Computed values

Within r2SCAN+U, LaBi3Ni4O12 (P1) (remark: without scattering by spins) is found to have a κ_L along a at 300 K (BTE, r2SCAN+U) of 2.07 W/m-K, a b-axis lattice thermal conductivity κ_l at T = 300 K from Boltzmann transport theory at the r²SCAN+U level of 2.02 W/m-K, a c-axis lattice thermal conductivity at 300 K from the Boltzmann transport equation with r2SCAN+U of 1.87 W/m-K, a maximum directional κ_L at 300 K from the r2SCAN+U phonon Boltzmann transport equation of 2.32 W/m-K and an average κ_L at 300 K without isotope scattering (r2SCAN+U, phonon BTE) of 1.99 W/m-K.
Within DFT-r2SCAN, GaTiTaO6 (P4_2nm) is found to have a cell volume per atom of 10.7 Å3/atom.
Within DFT-r2SCAN, ErNiSn4 (Cmmm) is found to have a cell volume per atom of 22.9 Å3/atom.
CuMg2InSe4 (I-42m) (temperature: 600, bands: hse06, carriers: electrons, doping: 19) was studied in strained cells' stresses (r2SCAN+rVV10), where its longitudinal modulus used as AMSET input equals 82 GPa.
Tl2GeS3 (P-1) was studied in AMSET without the carriers' screening of phonons (r2SCAN's bands fitted to HSE06's, with spin-orbit coupling), where its hole mobility at 600 K (AMSET) equals 3 cm² V⁻¹ s⁻¹, its AMSET power factor S²σ at optimal hole doping at 600 K equals 4.7 μW/(cm K²), its S (AMSET, p = 10¹⁹ cm⁻³, T = 600 K) equals 480 μV/K, its ZT_max (p-type, T = 600 K, κ_ph assumed) equals 0.25, its AMSET hole mobility along the second-best axis at 600 K equals 3 cm² V⁻¹ s⁻¹ and its polar optical phonon scattering rate of holes in the pure crystal at 600 K equals 521.4 per ps.
Within r2SCAN+U, NaMnVO4 (Pnma) is found to have a wavenumber of the lowest optical phonon at the Γ point of 60 1/cm.
Hf2O (Pnnm) was studied in DFT-r2SCAN, where its incompressibility equals 183 GPa.
BiAlTeCl4 (I-4) was studied in Boltzmann equation in r2SCAN, where its average relative linewidth ⟨Γ/ω⟩ at 300 K from the r2SCAN phonon Boltzmann equation equals 12.11 %.
Within DFT-PBEsol, Ta5V (Cmmm) (wavelength: 555, thickness: 200) is found to have a minimum plasma frequency over polarization directions of 7.06 eV, a second-highest principal plasma energy divided by the highest of 0.86, a reflectance R at λ = 555 nm of 47 %, a plasmonic figure of merit −ε′/ε″ at 555 nm of 0.00, a L* colour parameter of 75 and an a* (redness/greenness) of 1.
Pb2ScSbO6 (C2/c) was studied in DFT-r2SCAN, where its elastic shear modulus equals 77 GPa and its elastic modulus equals 195 GPa.
Cd2ZnSe2S (Imm2) was studied in r2SCAN+rVV10, where its calculated density equals 5.30 g/cm^3, its E_compound − E_competing phases equals 36 meV/atom and its crystal binding energy relative to isolated atoms equals 2.91 eV/atom.
Within DFT-r2SCAN, La(CN2)Cl (P2_1/m) is found to have a cell volume per atom of 16.1 Å3/atom. When it is measured, the volume is 15.92 Å³/atom (diffraction).
Within r2SCAN+rVV10, Ba5YO6 (C2/m) is found to have a cell volume per atom of 19.3 Å3/atom.
Within DFT-r2SCAN, Fe7Pd6 (Pbam) is found to have a largest atom-resolved magnetic moment of 3.08 Bohr magnetons, a μ_0M of 1.48 T, an unsigned degree of spin polarisation at E_F of 48 % and an E(lowest non-FM order) − E(FM) of 69 meV per magnetic atom.
Sc2BiO (P4/nmm) was studied in r2SCAN, with independent particles, where its thin-film extinction coefficient (k) at λ = 193 nm equals 1.91 and its film n at 193 nm equals 1.29.
the BeCdSn2P4 (103) surface (I-4) was studied in DFT-r2SCAN (remark: may be polar), where its surface energy σ equals 0.85 J m-2.